Calculated properties

* ZrGeTe4 in Cmc21: DFT-PBE calculated E_gap 0.19 eV [experiment: optical gap = 0.5 eV (roughly, an indirect gap, at room temperature, from a Tauc plot, on bulk flakes)]
* Cd2GeSiO6 in R3, +1.6% uniaxial strain along [0001]: DFT-r2SCAN V/N 10.9 Å^3/atom
* MgZnO2 (magnesium zinc oxide) in Cm, +1% biaxial strain in the (010) plane: DFT-PBEsol longest O–X distance (X = first-shell neighbor) 1.998 Å, strain component in the direction normal to (010) -1.028 %
* tetragonal TiBaO3: PBE+SOC calculated E_gap 1.85 eV [experiment: band gap = 3.3 eV (n-type)]
* FeLiP2O7 in P21, -3% uniaxial strain along [001], other dimensions held: DFT-PBE (remark: not the ground state; doubtful) calculated E_gap 0.88 eV [experiment: unstrained FeLiP2O7 (P21): optical gap = 2.58 eV (single crystal, absorption edge in optical transmission)]
* Ba3BPO3 in P63/mmc, +2% biaxial strain in the (0001) plane: DFT-PBEsol lowest q = 0 optical phonon frequency ν_opt (minus sign if imaginary) 43.52 cm-1, orientationally averaged electronic relative permittivity ε_r,∞ 5.252, directionally averaged long-wavelength refractive index 2.292
* monoclinic Na2CO3, +0.75% biaxial strain in the (001) plane: PBEsol+D3(BJ) total energy per atom referenced to zero strain 0.497 meV per atom, mean in-plane stress σ_∥ (positive = tensile) 0.957 GPa
* Co7GeSi in P3m1: WC density of electronic states g(E) within roughly 0.2 eV on either side of the Fermi level 1.172 states/eV per atom, electron spin polarization in an energy window around E_F -60.14 %, largest local spin magnetic moment μ_spin 1.557 μB